DFT results

* orthorhombic FePdPt2 (Pmmm, no. 47): PBEsol bulk modulus B0 237 GPa
* hexagonal Co3FeNi3 (P6_3/m, no. 176), biaxially strained by -2.4% in the (0001) plane: MACE-MPA-0 (machine-learned potential) E_strained − E_unstrained 18.20 meV atom⁻¹, mean in-plane normal stress in the tension-positive convention -11.72 GPa
* Ca3NiO4 (R-3c): r²SCAN formation enthalpy -2.56 eV per atom
* D019 Co3Mo: MACE-MPA-0 (machine-learned potential) formation enthalpy -0.04 eV per atom; vs expt.: formation enthalpy -21.2 kJ/mol (298 K, solid-electrolyte emf data)
* rhombohedral BiNiO3 (R3c, no. 161): PBEsol+DMFT largest long-lived d-shell local moment in the paramagnetic state 0.621 μB, largest equal-time local magnetic moment of any d shell 1.382 μB, quasiparticle mass enhancement 2.651
* tetragonal As2CuU (P4/nmm, no. 129): SevenNet-0 (machine-learned potential) single-crystal elastic constant C44 26.38 GPa, isotropic Poisson ratio (VRH) 0.383, vL (polycrystal) 3.766 km s⁻¹, vt (polycrystal) 1.640 km s⁻¹, elastic-constant Debye temperature TD 208.4 K
* Ti7InN2 (Fm-3m): PBEsol lowest q = 0 optical phonon frequency ν_opt (minus sign if imaginary) 94.98 1/cm
* tetragonal CrGa2Ir2NiTi2 (P-4m2, no. 115): PET-OMat-S (machine-learned potential) G_VRH 59.35 GPa, Young's modulus (Voigt–Reuss–Hill average) 161.2 GPa, single-crystal elastic constant C11 303.6 GPa, single-crystal elastic constant C12 88.70 GPa, single-crystal elastic constant C13 173.3 GPa, single-crystal elastic constant C33 230.0 GPa
* Dy2BiO2 (I4/mmm), at 2.5 GPa: MACE-MPA-0 (machine-learned potential) volume 20.0 A^3/atom
* Nb4CrFe3 (P4/mmm): PBEsol electronic DOS in a window of about ±0.2 eV centered on the Fermi energy 0.851 states/eV per atom, spin polarization near the Fermi level 47.06 %, maximum local spin moment 1.179 μB
* CaMnF6 (P312): PBEsol+U volume 13.0 A^3/atom
* triclinic C26H8I2F14N2O4 (P-1, no. 2): HISS+SOC (remark: doubtful) hole effective mass (harmonic mean over directions) 4.735 m0